Simulation summary

Compound  Space group  Case  experimental value  Method  Remark  Result
trigonal TiPt2Se4Te2  P-3m1, trigonal  -2% uniaxial strain along [11-20]  -  HSE06+D3(BJ)  -  calculated E_gap 0.00 eV
rhombohedral Cd3Hg2S4Se  R3m, rhombohedral  -  -  mBJ  -  hole eff. mass (directional harmonic avg.) 0.424 m0
orthorhombic Ti2RuAl5  Cmmm, orthorhombic  -  -  mBEEF  -  near-Fermi-level density of states (DOS, window half-width ≈ 0.2 eV) 0.615 states/eV per atom
3R-NbSe2  R3m  -1% biaxial strain in the (0001) plane  -  GFN1-xTB (tight binding)  doubtful: it relaxed to a cell whose proportions differ from the given one's by over 8%  near-Fermi-level density of states (DOS, window half-width ≈ 0.2 eV) 1.464 states/eV per atom; average Fermi velocity 1.283 10⁵ m/s; strain energy per atom 0.829 meV per atom; average in-plane stress (σxx + σyy)/2 (tensile > 0) -1.026 GPa
rhombohedral Ga2AlB2Sb5  R3m, rhombohedral  -  -  SCAN+rVV10  -  E_form 0.22 eV/atom
cubic IrPdCuGa  F-43m, cubic  at 10 GPa  -  PBEsol  -  lowest optical-branch frequency at the BZ center (negative for an imaginary mode) 164.8 cm⁻¹
wolframite-type MgWO4  P2/c  +2% biaxial strain in the (001) plane, other dimensions held  unstrained MgWO4 (P2/c): refractive index = 2.0478 (at 633 nm, middle principal value, prism coupler)  HSE06+BSE  -  EB of the lowest-lying direct exciton 1.079 eV; first bright exciton energy EX 4.047 eV; real part of the complex refractive index at 589 nm with excitonic effects 2.174
Rb2AuH  R-3m  -  -  WC  -  hole eff. mass (directional harmonic avg.) 0.528 m0; G_VRH 4.89 GPa; E_Hill 13.08 GPa; single-crystal elastic constant C11 16.23 GPa; single-crystal elastic constant C12 9.82 GPa